When Cu2ZnSnSe2S2 (C2) (1 + 1 superlattice) is calculated with DFT-PBEsol, the density is 5.265 g/cm^3, the average nearest-neighbor distance is 2.334 Å, the cell length a is 7.779 Å, the lattice parameter b is 11.06 Å, the unit-cell parameter c is 5.509 Å and the conventional unit-cell parameter β is 134.8 degrees. We ran DFT-PBEsol on tetragonal CsRbSe (cesium rubidium selenide) (No. 123) (superlattice with a 2 + 2 repeat) and found that its E_form is -1.07 eV/atom. When orthorhombic AlGaN2 (aluminum gallium nitride) (No. 26) (superlattice with a 3 + 3 repeat) is calculated with DFT-PBE, the volume is 11.2 Å3/atom. We ran DFT-PBEsol on In2GaAlSb2As2 (P-4m2) (4 + 4 superlattice) and found that its volume is 28.3 Å3/atom. When monoclinic PdNiSiGe (No. 6) (superlattice with a 1 + 1 repeat) is calculated with DFT-PBEsol, the volume is 13.9 Å3/atom. When monoclinic Si3CSn2 (No. 8) is calculated with WC (remark: doubtful: it includes the strain energy of another functional's geometry), the E_form is 0.30 eV/atom. We ran r2SCAN+SOC on orthorhombic La-Lu compound La3Lu (No. 44) (remark: doubtful: it includes the strain energy of another functional's geometry) and found that its E_form is 0.04 eV/atom. When orthorhombic Sc4AlInN6 (scandium aluminum indium nitride) (No. 59) (superlattice with a 2 + 2 repeat) is calculated with DFT-PBE, the hole effective mass (harmonic mean over directions) is 0.479 m0. We ran MACE-MPA-0 (machine-learned potential) on Sc2AlGaO6 (R3) and found that its volume is 10.5 Å3/atom. When trigonal Na2GaAlO4 (sodium gallium aluminum oxide) (No. 164) is calculated with GW (G₀W₀@PBE), the calculated band-gap energy is 2.51 eV. We ran DFT-PBE on B1 HfC and found that its volume is 12.5 Å3/atom. When a sheet of SnSTe is calculated with r2SCAN+D3(BJ), the E_form is -0.18 eV/atom. We ran HSE06@PBE on a sheet of Cd2AsI (two layers, turned 180°, I over a hollow) (remark: doubtful) and found that its ionization potential (IP) is 4.62 eV. When CdHg2Zn3Se3S3 (Cm) (2 + 2 superlattice) is calculated with PBE0@PBE, the calculated band-gap energy is 1.75 eV. We ran PET-OMat-S (machine-learned potential) on rhombohedral Ta3Nb3Sb2 (tantalum niobium antimonide) (No. 148) (superlattice with a 2 + 2 repeat) and found that its modulus of rigidity (Hill average) is 67.85 GPa and its VRH Young's modulus is 179.0 GPa. We ran rVV10 on tetragonal LaPd2GaSb (lanthanum palladium gallium antimonide) (No. 129) (superlattice with a 1 + 1 repeat) and found that its density of states within about 0.4 eV of the Fermi energy is 0.516 states/eV per atom. We ran PET-OMat-S (machine-learned potential) on tetragonal TmFe2Si2 (thulium iron silicide) (No. 139) and found that its E_form is -0.69 eV/atom. When a nanosheet of Bi3N4 (bismuth nitride) (parallel bilayer, N-on-Bi stacking) is calculated with PBE+D3(BJ), the density of states within about 0.2 eV of the Fermi energy is 0.569 states/eV per atom and the interlayer binding energy of the bilayer is 1.128 J m⁻². We ran DFT (LDA) on hexagonal TiMoN2 (titanium molybdenum nitride) (No. 187) and found that its volume is 9.4 Å3/atom. We ran EAM (force field) on tetragonal Ag-Pt compound AgPt (No. 123) (superlattice with a 1 + 1 repeat) and found that its volume is 15.3 Å3/atom. When trigonal InGa2P3 (indium gallium phosphide) (No. 156) is calculated with MACE-MPA-0 (machine-learned potential), the E_form is -0.33 eV/atom. When ScTaRuFe (P4mm) is calculated with DFT-PBEsol, the E_form is -0.41 eV/atom. When orthorhombic AlGaPAs (No. 25) (superlattice with a 1 + 1 repeat) is calculated with HSE06@PBE, the calculated band-gap energy is 1.88 eV. We ran WC on hexagonal Co-Ir compound CoIr (No. 187) (superlattice with a 1 + 1 repeat) (remark: not the ground state) and found that its net magnetization is 0.82 μ_B/atom. We ran LDA+U on CoZnOSe (P3m1) and found that its spin polarization P close to the Fermi level is -53.51 % and its largest local spin magnetic moment μ_spin is 2.513 Bohr magnetons. We ran DFT-PBEsol on MgZnO2 (Pmc21) and found that its electron band mass is 0.27 m0. Experimentally, Pd (Fm-3m) has a volume of 14.75 Å³/atom (diffraction). We ran MEAM (force field) on Pd and found that its volume is 14.7 Å3/atom. We ran r2SCAN+D3(BJ) on a nanosheet of GaS (gallium sulfide) (two monolayers stacked with a 180° twist, sulfur above gallium) and found that its calculated band-gap energy is 2.39 eV. When a nanosheet of WSSe (two monolayers stacked with a 180° twist, selenium above tungsten) is calculated with PBE+D3(BJ), the cell length a is 3.216 Å, the average nearest-neighbor distance is 2.454 Å, the vertical height h between the lowest and highest atoms is 9.510 Å and the distance between the centres of the two layers is 6.246 Å. We ran DFT-HSE06 on a nanosheet of InGaSe2 (indium gallium selenide) (two monolayers stacked with a 180° twist, selenium above indium) (remark: doubtful) and found that its E_vac − E_CBM is 4.37 eV. We ran RPBE on stannite Cu2MnSnS4 (I-42m) (remark: doubtful: it includes the strain energy of another functional's geometry) and found that its E_form is -0.38 eV/atom. We ran r2SCAN+SOC on rhombohedral HgZnSSe (No. 160) (remark: doubtful: it includes the strain energy of another functional's geometry) and found that its E_form is -0.57 eV/atom.